Computed values

Within optPBE-vdW, Mo2CuB2 (space group Immm) is found to have a theoretical energy gap of 0.00 eV.
Within GGA-PBEsol, monoclinic AlInAu2S2Se2 (space group C2, monoclinic) (-1% (010) biaxial strain) is found to have a strain energy Es of 0.860 meV per atom and a ⟨σ∥⟩ (tension positive) of -0.581 GPa.
CO2 (space group R-3m) (at 3 GPa) was studied in rVV10, where its V/N equals 11.9 A^3/atom. In experiments on CO2 (Pa-3) at ambient pressure, the volume is 14.82 Å³/atom (150 K, diffraction).
Within r²SCAN, TiNbCN (space group P-3m1) (remark: doubtful) is found to have a ρab (phonon-limited, 300 K) of 62.26 μΩ cm, an e-ph resistivity at 300 K (I ∥ c) of 96.93 μΩ cm, an EPC constant λ of 0.341 and an electron mean free path at 300 K of 5.491 nm.
Within N12-SX, MgHfO3 (space group R-3) (on the lattice of CdHfO3) is found to have a theoretical energy gap of 6.43 eV.
Within HSE, BaSrMgTe3 (space group Cmcm) (on the lattice of BaCaMgTe3) is found to have a theoretical energy gap of 2.17 eV.
Within PET-MAD-S 1.6 (machine-learned potential), HfTiN (space group P4/nmm) is found to have a min. optical phonon freq. at Γ (imag. as negative) of 116.1 1/cm.
Within HSE, hexagonal barium monoxide (BaO) (space group P6_3/mmc, hexagonal) is found to have a theoretical minimum direct band gap of 3.492 eV. Measurements on BaO (NaCl type, Fm-3m) find a smallest direct gap of 3.98 eV (single crystal, 2 K, direct gap at X point).
SnHgTeSe (space group Cm) was studied in GGA-PBEsol, where its heat of formation equals -0.16 eV/atom.
Within TM, monoclinic La2Ba2O2Se3 (space group C2/m, monoclinic) is found to have an average electron effective mass of 0.62 mₑ.
Within HSE, tetragonal PbScO2Cl (space group I4mm, tetragonal) is found to have a theoretical minimum direct band gap of 4.500 eV.
Within PBE0, Ba3SeO6 (space group R-3) is found to have an elastic stiffness coefficient c44 of 40.77 GPa, a νH of 0.393, a vL (polycrystal) of 4.728 km s⁻¹, a transverse elastic wave velocity in the polycrystal of 1.986 km s⁻¹ and a θD^el of 267.1 K.
Within HSE, GeSn6C (space group P3m1) (+2.4% biaxial strain in the (0001) plane, other dimensions held) is found to have a theoretical energy gap of 0.00 eV.
Within r²SCAN, SrPb2O2Br2 (space group C2/m) (remark: doubtful) is found to have a hole conductivity effective mass (directional harmonic mean) of 3.054 mₑ.
Within GGA-PBEsol, tetragonal Y2SbTe (space group P4/mmm, tetragonal) is found to have a resistivity ρ at 300 K of 22.5 μΩ cm.
monoclinic WSc2C2 (space group C2/c, monoclinic) was studied in GGA-PBEsol, where its min. optical phonon freq. at Γ (imag. as negative) equals 144.8 1/cm, its EPC constant λ equals 0.303 and its electron mean free path at 300 K equals 6.317 nm.